[SCAN] Ru: V/N = 13.4 Å³/atom [experiment: volume = 13.55 Å³/atom (diffraction)]
[rigid-ion Morse (force field)] ordered Ge0.5Si0.5O2 (Cmmm), +1% [100] uniaxial strain: V/N = 8.9 Å³/atom